| Compound | Space group | System | observed | Theory | Remark | Result |
|---|---|---|---|---|---|---|
| AgCu2AuSn2 | I4mm | (100) biaxial strain, ε∥ = +2%, ε⊥ = 0 | - | PBE | - | mean distance to the nearest neighbour 2.763 Å; shortest distance from Cu to its first shell of neighbours 2.701 Å; longest distance from Cu to its first shell of neighbours 3.004 Å |
| Y2GaP3 | P-6m2 | - | - | PBEsol | - | density 4.565 g/cm³; mean distance to the nearest neighbour 2.719 Å; lattice constant a 3.827 Å; lattice constant c 9.766 Å; mean distance from the Ga site to its 6 nearest neighbours 2.653 Å |
| Ti2TaWN4 | P3m1 | (0001) biaxial strain, ε∥ = +3%, ε⊥ = 0 | - | PBEsol | - | density of states within about 0.2 eV of the Fermi level 0.442 states/eV per atom; energy relative to the unstrained cell 41.17 meV/atom; mean in-plane stress, positive in tension 20.86 GPa |
| Na2PtC2 | P-3m1 | - | - | LDA | doubtful: it includes the strain energy of another functional's geometry | formation energy 0.0 eV per atom |
| InGa2P3 | Imm2 | - | - | PBEsol | without LO-TO splitting | highest zone-center phonon 374 cm⁻¹ |
| AsNbSe2Te2 | P-6m2 | - | - | PBE+D3(BJ) | - | computed band gap 0.0 eV |
| FeMn | Pm-3m | - | - | PBEsol | - | formation energy 0.1 eV per atom |
| PbZnS2 | R3m | - | - | rev-vdW-DF2 | - | electron effective mass 0.48 electron masses |
| chalcopyrite zinc silicon arsenide | I-42d | - | smallest direct gap = 2.12 eV (chalcopyrite, 300 K, A transition, pseudodirect material) | PBEsol | - | computed smallest direct gap 0.810 eV |
| Li3SbNi2O6 | C2/m | 56% unlike-species pairs, C2/m ordering | - | HSEsol | - | computed band gap 3.3 eV |
| ZrTiO4 (zirconium titanate) | Cmmm | biaxially strained by +1.2% in the (001) plane | - | LDA | - | longest distance from Ti to its first shell of neighbours 1.979 Å; strain normal to the (001) plane -0.791 % |
| Sr2BiTaO6 | Pmm2 | - | - | rev-vdW-DF2 | - | volume 17 Å³ per atom |
| zinc-blende ScN | F-43m | - | ScN (Fm-3m): highest zone-centre phonon = 340.7 cm⁻¹ (film, spectroscopic ellipsometry) | MACE-MPA-0 (machine-learned potential) | without LO-TO splitting | highest zone-center phonon 442 cm⁻¹ |
| ZrVAl6 | P4/mmm | strained +1.5% in shear between [110] and [001] | - | PBEsol | - | mean distance to the nearest neighbour 2.740 Å; shortest distance from Zr to its first shell of neighbours 2.845 Å; longest distance from Zr to its first shell of neighbours 2.911 Å |
| In2BPSb2 | P3m1 | - | - | r2SCAN | - | density of states within about 0.2 eV of the Fermi level 0.108 states/eV per atom |
| hcp Hf | P63/mmc | - | - | PBEsol | - | lowest optical phonon at the zone centre (negative if imaginary) 78.96 cm⁻¹ |
| SnSi2 | I-4m2 | biaxially strained by -0.8% in the (110) plane | - | LDA | - | energy relative to the unstrained cell 1.218 meV/atom; mean in-plane stress, positive in tension -1.020 GPa |
| Pt3PdSi4 | Pm | -0.8% biaxial strain in the (001) plane | - | PBE | - | longest distance from Pd to its first shell of neighbours 2.932 Å; strain normal to the (001) plane 0.779 % |
| rock salt lithium chloride | - | pressure: 1.5 GPa | LiCl (Fm-3m) at ambient pressure: volume = 17.00 Å³/atom (diffraction) | revPBE+D3(BJ) | - | volume 15 Å³ per atom |
| fcc platinum | - | - | C44 = 76.5 GPa (fcc), Poisson's ratio = 0.39 (298 K), longitudinal speed of sound = 4.15 km/s, transverse speed of sound = 1730 m/s (293 K), Debye temperature = 225 K (average value) | PBEsol | - | elastic constant C44 74.65 GPa; Poisson's ratio (Hill average) 0.397; longitudinal speed of sound in a polycrystal 4.141 km/s; transverse speed of sound in a polycrystal 1.715 km/s; elastic Debye temperature 234.0 K |
| Sr2TiNbO6 | P4/mmm | - | - | PBE | - | density of states at the Fermi level 0.210 states/eV per atom |
| Lu2CuGa8 | P4/mmm | - | - | PBE | - | density of states within about 0.4 eV of the Fermi level 0.373 states/eV per atom |
| alpha-tin(II) pyrophosphate | - | - | Sn2P2O7 (P-1): volume = 15.01 Å³/atom (93 K, diffraction) | PBE | - | volume 16 Å³ per atom |
| ZrPtS4 | P2/m | - | - | r2SCAN+SOC | doubtful: it includes the strain energy of another functional's geometry | formation energy -1.0 eV per atom |